Calculated properties

Ti2GeO6 [C2] by DFT-PBE -> average volume per atom 18 Å^3/atom
AuCu3-type LaPd3 by optB88-vdW -> average volume per atom 19 Å^3/atom [experiment: volume = 18.89 Å³/atom (diffraction)]
HgZnSeTe [P3m1] by Stillinger-Weber (force field) -> average volume per atom 28 Å^3/atom
Bi5SbTe9 [Cm] by PET-MAD-S 1.6+D3(BJ) (machine-learned potential) -> average volume per atom 35 Å^3/atom
N4PbSi2 [Cc] by SevenNet-l3i5 (machine-learned potential) -> average volume per atom 12 Å^3/atom
Sn2STe [R-3m] by DFT-PBE -> average volume per atom 29 Å^3/atom
ILa2Ni2 [P-6m2] by DFT-PBEsol -> average volume per atom 25 Å^3/atom
Al4Cu2NiRu [Cmmm] by DFT-PBE -> average volume per atom 13 Å^3/atom
MoO6S3W2 [Cmmm] by PET-MAD-S 1.6 (machine-learned potential) -> average volume per atom 18 Å^3/atom
CaCd3 [Pm-3m] by PET-OMat-S (machine-learned potential) -> average volume per atom 26 Å^3/atom
SeTe [P4/mmm] by PET-OMAD-S (machine-learned potential) -> average volume per atom 26 Å^3/atom
AlSc2Zn [Fm-3m] by DFT-PBEsol -> average volume per atom 18 Å^3/atom